With r2SCAN, we obtain for AuBr₂ClK₄ (space group P2/m) a density of 3.242 g/cc, a mean NN distance of 3.248 angstrom, a cell parameter a of 8.014 angstrom, a unit-cell edge length b of 4.616 angstrom, a unit-cell edge length c of 8.050 angstrom and a lattice angle β of the conventional cell of 109.3 °. With r2SCAN+rVV10, we obtain for Ge₃S₂SeSnTe (space group Pm) a density of 5.086 g/cc, a mean NN distance of 2.534 angstrom, a cell parameter a of 4.739 angstrom, a unit-cell edge length b of 3.860 angstrom, a unit-cell edge length c of 10.84 angstrom and a lattice angle β of the conventional cell of 90.47 °. With r2SCAN, we obtain for AgHfLiZr (space group P4mm) a density of 8.028 g/cc, a mean NN distance of 2.865 angstrom, a cell parameter a of 3.129 angstrom, a unit-cell edge length c of 8.125 angstrom and an average Li-site bond length (14 nearest neighbors) of 3.161 angstrom. Calculations on Nb₈Ni₃Ru (space group C2/m) ((001)-plane biaxial strain: -3%) with r2SCAN yield a computed energy gap of 0.00 eV. With PBEsol, we obtain for Sc2TiGeN (space group P4/mmm) a N(E) within ~0.2 eV of EF of 0.834 states/eV per atom, a Voigt–Reuss–Hill shear modulus of 76.39 GPa, a Young's modulus (Voigt–Reuss–Hill average) of 193.3 GPa, an elastic constant C11 of 248.3 GPa, an elastic constant C12 of 56.28 GPa and an elastic constant C13 of 81.24 GPa. Calculations on AlC₂Zr₃ MAX phase with r2SCAN+SOC yield a N(E) within ~0.4 eV of EF of 0.266 states/eV per atom. Calculations on C₂GeSi (space group R3m) ([11̄00], [0001] shear strain component = +1.2%) with mBEEF yield a computed energy gap of 0.63 eV. With MACE-MPA-0 (machine-learned potential), we obtain for Cu₂MgSe₄Si (space group I4̄2m) (remark: without LO-TO splitting) a highest Γ-point phonon frequency of 377 cm^-1. With PET-OMAD-S (machine-learned potential), we obtain for GeSi₃ (space group R3̄) (+1% biaxial strain in (0001), no Poisson relaxation) a total energy per atom referenced to zero strain of 2.189 meV/atom and a mean in-plane stress σ∥ (positive = tensile) of 1.836 GPa. Calculations on Li2Te (space group P63/mmc) with LDA yield a volume of 21.6 A^3/atom. Experimentally, Li2Te (Fm-3m) has a volume of 22.93 Å³/atom (diffraction). With rVV10, we obtain for Br₆Ge₂Sn (space group C2/m) a volume of 31.6 A^3/atom. With r2SCAN, we obtain for TaV2MoSe6 (space group R3) (at 5 GPa) (remark: doubtful; without LO-TO splitting) a highest Γ-point phonon frequency of 278 cm^-1.